DFT results

KNa2YCl6 (space group R3), neutral missing Na atom (site 1 of 2), 30-atom simulation cell by AM05 -> computed widest gap in the density of states around EF 5.085 eV, computed HOMO-LUMO energy gap ΔEHL 0.000 eV
B2 PdAl, Hg substitutional on Al, 1 in every 16 substituted by PET-MAD-S 1.6 (machine-learned potential) -> energy of substitution 1.53 eV
HfTiTaPd (space group P4mm), (110) surface, 6.8 Å thick film by r²SCAN+SOC -> work function 4.22 eV
ordered Mg0.375Cd0.25Zn0.375O (space group Cm), N substitutional on O (site 4 of 8), 1 in every 16 substituted by PBEsol -> net spin magnetisation per cell 1 μ_B, largest atomic spin magnetic moment 0.509 μ_B
Pd5SnGe (space group P4/mmm), neutral Pd-on-Sn antisite defect, 28-atom simulation cell by r2SCAN -> average outward movement of the atoms coordinating the defect site -0.014 Å, maximum host-atom displacement Δr_max 0.026 Å
Sc4Zr5 (space group I4/mmm) by PBEsol -> DOS within ~0.2 eV of EF 1.332 states/eV per atom, GH 34.45 GPa, VRH Young's modulus 89.65 GPa, elastic stiffness coefficient c11 133.0 GPa, elastic stiffness coefficient c12 32.52 GPa, elastic stiffness coefficient c13 60.47 GPa
Hf2TaS2Se4 (space group P3m1), neutral missing S atom (next to 3 Ta), 36-atom simulation cell by vdW-DF -> DOS within ~0.4 eV of EF 0.240 states/eV per atom
YHfNi2Al4 (space group Amm2) by AM05 -> DOS within ~0.2 eV of EF 0.290 states/eV per atom
IrCo2 (space group P-6m2), (11-20) surface, 7.8 Å film by r2SCAN (remark: not the ground state) -> work function 4.60 eV
CsPbInCl6 (space group P312), Au substitutional on Pb, 1 in every 6 substituted by HSE06 -> computed HOMO-LUMO energy gap ΔEHL 1.880 eV, net spin magnetisation per cell 1 μ_B, largest atomic spin magnetic moment 0.489 μ_B
ordered Ga0.5Al0.5Sb (space group Pmn21), (100) surface, 8.7 Å thick film by LAK -> computed energy band gap 1.37 eV
Ti4CuGa5 (space group P4/m), (110) surface, 8.8 Å thick film by r²SCAN+SOC -> computed energy band gap 0.00 eV
TlHClBr (space group Cm), (010) surface, 15.0 Å film by PBEsol -> computed energy band gap 3.52 eV
ordered Rb0.5K0.5CuH2 (space group F-43m) by MACE-MPA-0 (machine-learned potential) (remark: doubtful: the cell and its end members may not have kept one structure) -> mixing energy relative to KCuH2 and RbCuH2 in the I-42d structure 3.005 meV per atom
Mg2Y (space group I41/amd), Lu substituting for Y, 1 in 8 by r2SCAN -> DOS within ~0.4 eV of EF 0.829 states/eV per atom
L21 NbCo2Al by PBEsol -> DOS within ~0.4 eV of EF 0.524 states/eV per atom, largest atomic spin magnetic moment 1.009 μ_B [lab value: ordered moment = 0.67 μB (for Co)]
Pt6Ni5Si (space group Cmmm), (010) surface, 11.5 Å thick film by LDA -> DOS within ~0.2 eV of EF 1.502 states/eV per atom, spin polarization near the Fermi level -45.08 %, largest atomic spin magnetic moment 0.691 μ_B
chalcopyrite AgInSe2 (space group I-42d), (110) surface, 8.6 Å film by PBEsol -> EA 4.56 eV
Cu2HfP2 (space group P-3m1) by r²SCAN+SOC (remark: doubtful: it includes the strain energy of another functional's geometry) -> enthalpy of formation -0.71 eV atom⁻¹
germanium(IV) oxide (space group Pna21), (010) surface, 10.8 Å thick film by HSEsol (remark: doubtful: it includes the strain energy of another functional's geometry) -> surface energy per unit area 1.64 J/m²
Ag4SnSe5 (space group I4/m), (001) surface, 8.2 Å thick film by HSE06 -> computed energy band gap 0.00 eV
Nb3S (space group C2), N substituting for S, 1 in 8 by r2SCAN -> energy of substitution 1.55 eV
BiAlTe3 (space group P21/m), (010) surface, 16.6 Å thick film by r2SCAN -> EA 4.17 eV
PoSbBr (space group P3m1), free-standing 2D crystal, 1-layer slab by HSE06+D3(BJ) (remark: doubtful) -> EA 5.10 eV